| formula | symmetry | theory | remark | result | expt. |
|---|---|---|---|---|---|
| Na3Ce2InS6 | C2/m | r2SCAN | - | mean Bader basin volume V_Bader of Na 9.6 Å^3; mean Bader basin volume V_Bader of Ce 20.2 Å^3; mean Bader basin volume V_Bader of In 15.8 Å^3; mean Bader basin volume V_Bader of S 33.2 Å^3 | - |
| CaYGaGe | Amm2, #38 | r2SCAN | - | 4d-projected electron count per Y site in the occupied bands 2.0; occupied Y 4d band centre relative to EF -1.98 eV; 4s-projected electron count per Ga site in the occupied bands 1.3; occupied Ga 4s band centre relative to EF -6.14 eV; 4p-projected electron count per Ga site in the occupied bands 2.6; occupied Ga 4p band centre relative to EF -2.05 eV | - |
| Tl₅NpS₅ | P1̄, #2 | r²SCAN+rVV10 | - | Np-site μ_spin magnitude (incl. SOC) 2.23 μ_B | - |
| C₆H₁₀O | P2₁2₁2₁, #19 | r²SCAN+rVV10 | - | formation energy per atom -0.24 eV atom⁻¹ | - |
| LaSnSe | P4/nmm, #129 | r²SCAN+rVV10 | - | total DOS at the Fermi energy calculated with SOC 0.51 per eV per atom | - |
| WO₃ | P6₃cm, #185 | r2SCAN | - | band gap pressure coefficient -53.1 meV/GPa; computed volume deformation potential of the band gap aV 7.02 eV; bulk modulus B 132 GPa | WO3 (P21/c): bulk modulus 27 GPa |
| Sc₂Zn₃Ga₂ | C2/m, #12 | r2SCAN | - | Drude plasma frequency 4.29 eV; RMS Fermi velocity 5.50 ×10⁵ m/s; resistivity–mean free path product (ρλ) 15.3 ×10⁻¹⁶ Ω m²; ωp,min 3.68 eV; largest intraband plasma frequency 4.57 eV; ρλ along the most favorable axis 13.7 ×10⁻¹⁶ Ω m² | - |
| AgAsOF₄ | P2₁/c, #14 | r2SCAN | - | band gap pressure coefficient -22.4 meV/GPa; computed volume deformation potential of the band gap aV 0.74 eV; computed aV (lowest direct gap) 0.74 eV; bulk modulus B 32.9 GPa | - |
| MgScTa2N4 | P2/m | r2SCAN | - | (ρλ)_max (worst transport axis) 20.4 ×10⁻¹⁶ Ω m² | - |
| Y3Cu3Ga8 | C2/m | r2SCAN | - | real part of the dielectric function at 633 nm -1.6; absorptive part ε2 of the complex permittivity for 633 nm light 26 | - |
| K₃Na₃PbCl₈ | R3̄m, #166 | r²SCAN shifted to the HSE06 gap + SOC | - | ordinary refractive index at 589 nm 1.72; nc(589 nm) 1.71 | - |
| Ca3Mg2Ni2As4 | P-3m1 | r2SCAN | - | electronic DOS at the Fermi energy 0.37 per eV per atom | - |
| LiDySe₂ | R3̄m, #166 | r2SCAN | - | mean Bader basin volume V_Bader of Li 4.1 Å^3; mean Bader basin volume V_Bader of Dy 16.1 Å^3; mean Bader basin volume V_Bader of Se 36.0 Å^3 | - |
| C₂₈H₄₀NiO₂P₂ | P1̄, #2 | r²SCAN+rVV10 | - | elastic tensor component C24 3.1 GPa; elastic tensor component C25 1.1 GPa; elastic tensor component C26 0.2 GPa; elastic tensor component C34 1.6 GPa; elastic tensor component C35 1.6 GPa; elastic tensor component C36 -0.9 GPa | - |
| CsBiCd₂Br₈ | C2/m, #12 | r²SCAN+rVV10 | - | 5p-projected electron count per Cs site in the occupied bands 6.0; band center ε_5p − E_VBM of occupied Cs states -6.77 eV; 6s-projected electron count per Bi site in the occupied bands 2.0; band center ε_6s − E_VBM of occupied Bi states -9.60 eV; 6p-projected electron count per Bi site in the occupied bands 2.0; 4d-projected electron count per Cd site in the occupied bands 10 | - |
| ScNb₃S₆ | P6₃22, #182 | r2SCAN | - | elastic tensor component C11 202 GPa; elastic tensor component C12 55.6 GPa; elastic tensor component C13 46.0 GPa; elastic tensor component C33 153 GPa; elastic tensor component C44 57.0 GPa | - |
| Cs₂ZnSiO₄ | Cmc2₁, #36 | r2SCAN | - | electron effective mass along the b axis 0.38 m_0; effective electron mass in the a direction 0.42 m_0; me*[001] 0.43 m_0 | - |
| Zn3AsBr3 | Pm | r²SCAN+rVV10 shifted to the HSE06 gap | - | real part of the refractive index at 589 nm with the electric field 36° off the a axis 2.29; principal index of refraction at λ = 589 nm with vibration direction 35° from c 2.30; refractive index along the b axis at 589 nm 2.37 | - |
| V2CoRh | P4/mmm | r2SCAN | - | principal EFG component Vzz at the V site 1.11 ×10²¹ V/m²; EFG asymmetry (V) 0.00; absolute value of the nuclear quadrupole coupling constant of vanadium 1.39 MHz; highest pure quadrupole resonance frequency of vanadium 0.299 MHz; principal EFG component Vzz at the Co site -0.51 ×10²¹ V/m²; EFG asymmetry (Co) 0.00 | - |
| Li₂PmYS₄ | P2/m, #10 | r2SCAN | - | me* at 2° from c 0.48 m_0; electron effective mass along the b axis 0.49 m_0; CB effective mass me* at 2° from the a* direction 0.59 m_0 | - |
| ScZrMnSi₂ | C2/m, #12 | r2SCAN | - | (ρλ)_max (worst transport axis) 59.9 ×10⁻¹⁶ Ω m² | - |
| LaZnSbO | P4/nmm, #129 | r²SCAN shifted to the HSE06 gap | - | ordinary refractive index at 589 nm 3.98; nc(589 nm) 3.51 | - |
| C₁₅H₁₄InNOS | P1̄, #2 | r²SCAN+rVV10 | - | mean Bader basin volume V_Bader of N 13.5 Å^3; mean Bader basin volume V_Bader of H 6.8 Å^3; mean Bader basin volume V_Bader of In 16.4 Å^3; mean Bader basin volume V_Bader of C 11.0 Å^3; mean Bader basin volume V_Bader of O 15.2 Å^3; mean Bader basin volume V_Bader of S 25.1 Å^3 | - |
| W₉CoAl₃C₃ | P6₃/mmc, #194 | r2SCAN | - | W 5d partial density of states at the Fermi level per eV per W atom 0.61; Co 3d partial density of states at the Fermi level per eV per Co atom 0.78; Al 3p partial density of states at the Fermi level per eV per Al atom 0.060; C 2p partial density of states at the Fermi level per eV per C atom 0.074 | - |
| DyPtIn | P6̄2m, #189 | r2SCAN | - | volume per atom 21.5 Å³ per atom | volume 21.29 Å³/atom (diffraction) |
| Ag₉InGa₂ | P4/mmm, #123 | r2SCAN | metallic, and in good metals electrons carry most of the heat | K/G 4.68; longitudinal sound velocity 3.54 km/s; transverse elastic wave velocity vt 1.44 km/s; Debye sound velocity vD 1.63 km/s; Debye temp. 188 K; lower limit of lattice thermal conductivity 0.53 W/m-K | - |
| RbScVBr₆ | P3̄1c, #163 | r²SCAN+U+rVV10 | - | valence-band effective DOS at 300 K 1.7e+21 cm⁻³; energy offset ΔE to the next same-spin valence band 0.00 eV; energy distance to the opposite-spin VBM 1.60 eV | - |
| Ba₅In₄Te₄S₇ | Imm2, #44 | r²SCAN+rVV10 | - | band gap pressure coefficient 27.8 meV/GPa; computed volume deformation potential of the band gap aV -1.00 eV; computed aV (lowest direct gap) -1.00 eV; bulk modulus B 36.1 GPa | - |
| K₄PuO₆ | R3̄c, #167 | r2SCAN | - | principal EFG component Vzz at the O site 6.46 ×10²¹ V/m²; EFG asymmetry (O) 0.02; absolute value of the nuclear quadrupole coupling constant of oxygen 4.00 MHz; highest pure quadrupole resonance frequency of oxygen 1.20 MHz | - |
| Na₂CuHgF₆ | P2₁/c, #14 | r2SCAN | - | electron effective mass along the b axis 3.3 m_0; effective electron mass in the a direction 6.9 m_0 | - |
| Sr₂MgN₂ | Ibam, #72 | r2SCAN | - | electron effective mass for density of states calculations 0.47 m_0; conduction-band effective DOS at 300 K 8.2e+18 cm⁻³; spacing of the two lowest CBs 0.95 eV; hole mass 0.75 m_0; density-of-states mass md* for holes 0.80 m_0; valence-band effective DOS at 300 K 1.8e+19 cm⁻³ | - |
| YMg₁₄Cu | Amm2, #38 | r2SCAN | - | (ρλ)_max (worst transport axis) 31.2 ×10⁻¹⁶ Ω m² | - |